| compound | symmetry | case | functional | remark | workfunction [eV] | experiment |
|---|---|---|---|---|---|---|
| BaSr₂In₃ (101) | #123 | t_film = 7.7 Å | HSE12s | - | 2.91 | - |
| YbRu₂Ge₂ (100) | #139 | t_film = 10.5 Å | PBEsol | - | 4.34 | - |
| NaO3 | Imm2 | (010) surface, 8.1 Å film | HSE03 | - | 5.71 | - |
| MgPt₂Al (110) | #123 | t_film = 8.2 Å | r2SCAN+SOC | - | 4.51 | - |
| VRuNiGa (100) | #119 | t_film = 5.7 Å | r2SCAN+rVV10 | - | 4.69 | - |
| SrZnGa₂Sn (100) | #44 | t_film = 6.7 Å | r2SCAN | - | 4.04 | - |
| ScNbGe | - | (001)-oriented film, ca. 7 Å thick, in the ordered crystal's own setting, outermost Sc sites occupied by As | HISS+SOC | doubtful | 4.58 | - |
| YCu₄As₂ (100) | #136 | t_film = 11.0 Å | rMS-RPBEl | - | 4.42 | - |
| Sc₂ZrIn (100) | #139 | t_film = 10.9 Å | BEEF-vdW | - | 3.65 | - |
| Y₂C (112̄0) | #164 | t_film = 5.3 Å | r2SCAN+SOC | - | 2.96 | Y2C (R-3m): work function = 2.9 eV (polycrystal, photoelectron spectroscopy) |
| Mg2InBi | Pmmn | (001) surface, 10.5 Å film | HSE06 | - | 3.61 | - |
| PtB (101̄0) | #164 | t_film = 8.0 Å | PBEsol | - | 5.38 | - |
| NbW₂Mo (110) | #216 | t_film = 11.2 Å | HSE06 | - | 4.68 | - |
| CaYIr2Ga | Imm2 | (100) surface, 10.1 Å film | HSEsol | - | 3.37 | - |
| Rh₂Zn₄GeSi (112̄0) | #187 | t_film = 8.1 Å | r2SCAN | - | 4.75 | - |
| MnFe₂CoPt₂ (110) | #99 | t_film = 3.7 Å | rMS-RPBEl | - | 4.59 | - |
| Ni₃Sn (101̄0) | #194 | t_film = 4.5 Å | HSE03 | - | 4.53 | - |
| BaY₃Ru | - | (001)-oriented film, ca. 13 Å thick, in the ordered crystal's own setting, outermost Ba sites occupied by La | PBEsol | - | 3.13 | - |
| Y3As2Bi | P-3m1 | (10-10) surface, 10.7 Å film | r2SCAN | - | 3.81 | - |
| V₅Cr₃ | - | (110)-oriented film, t ≈ 8 Å, outermost Cr atoms replaced with Fe | r2SCAN | - | 4.55 | - |
| LaY₂Sc₂ (100) | #127 | t_film = 9.1 Å | r2SCAN | - | 3.20 | - |
| PtCu₂Al₂ (112̄0) | #156 | t_film = 8.1 Å | HISS+SOC | - | 4.73 | - |
| Ag₅Cu₄ (101̄0) | #164 | t_film = 9.6 Å | r2SCAN+SOC | - | 4.30 | - |
| V4SnC2Se | P-6m2 | (11-20) surface, 6.2 Å film | r2SCAN | - | 4.27 | - |
| ZrAuIn | P63/mmc | (11-20) surface, 9.6 Å film | r2SCAN+SOC | - | 4.29 | - |
| Ti₂GaC (112̄0) | #160 | t_film = 4.6 Å | r2SCAN | - | 3.52 | - |
| PtAu₃ | - | (112̄0)-oriented film, film thickness ~7 Å, {110}-oriented with respect to the parent cubic axes, Pd in place of the outermost Au | HSE06 | - | 4.82 | - |
| TiAu | - | (100)-oriented film, film thickness ~14 Å | PBEsol | - | 4.55 | - |
| LaPdBi₂ | - | (101)-oriented film, ca. 8 Å thick, in the ordered crystal's own setting, outermost Bi sites occupied by Pb | HSE06 | - | 4.18 | - |
| Pt₃Ni₄ (112̄0) | #160 | t_film = 4.0 Å | r2SCAN | - | 4.61 | - |
| TiIrZnGa (110) | #216 | t_film = 8.6 Å | WC | - | 4.49 | - |
| TiPdSi | Pnma | (001) surface, 11.0 Å film | PBEsol | - | 4.01 | - |